Gd4Si2O7S3 (I41/amd): theory against experiment

### Volume
| source | value | notes |
|---|---|---|
| experiment | 14.93 Å³/atom | diffraction |
| r²SCAN | 14.98 Å³/atom | calculated |

### Density
| source | value | notes |
|---|---|---|
| experiment | 6.21 g/cm³ | calculated from X-ray cell |
| r²SCAN | 6.19 g/cm³ | calculated |